Simulation summary

Compound	Symmetry	Theory	Volume [Å³/atom]	measured
antiperovskite La3AlN	Pm-3m	r2SCAN+rVV10	26.2	-
BaMg2Sb2	P-3m1	DFT (r2SCAN)	32.6	volume = 31.92 Å³/atom (diffraction)
Sr2InN	Cmcm	DFT (r2SCAN)	26.1	-
YTe3	Cmcm	r2SCAN+rVV10	30.0	-
K3SbSeS3	Cmc21	DFT (r2SCAN)	30.1	-
CuZnAuSnS4	I-4	r2SCAN+rVV10	20.8	-
CuAs2O6	C2/m	r2SCAN+U	9.9	-
NiCu5	P-3m1	DFT (r2SCAN)	11.2	-
Ti2Mn3Ge	R-3m	DFT (r2SCAN)	14.2	-
RbAgHfTe3	P21/m	DFT (r2SCAN)	33.0	volume = 31.51 Å³/atom (diffraction)
Th4GeSe3	I4/mmm	DFT (r2SCAN)	26.8	-
Ga5P3Te3	Pmm2	r2SCAN+rVV10	24.5	-
Ge3As2P	C2/m	r2SCAN+rVV10	22.8	-
PbTi3O7	P21/m	r2SCAN+rVV10	12.1	-
Ni4Al3Si	R3	DFT (r2SCAN)	11.7	-
Nd2BC	C2/m	r2SCAN+D4	21.8	-
LaNi3Zn2	P6/mmm	DFT (r2SCAN)	15.2	-
LaAgCdAs2	P3m1	DFT (r2SCAN)	24.3	-
LaTaN3	Imma	DFT (r2SCAN)	13.4	-
CaSnN2	Pna2_1	r2SCAN+rVV10	16.3	-
K2ZnGeO4	Pca2_1	DFT (r2SCAN)	15.2	-
Mg2SbN3	Cmcm	HSE06+D3	12.2	-
Ba3GeCl2	Immm	r2SCAN+rVV10	35.5	-
V5O12	P2_1/c	r2SCAN+U	14.7	-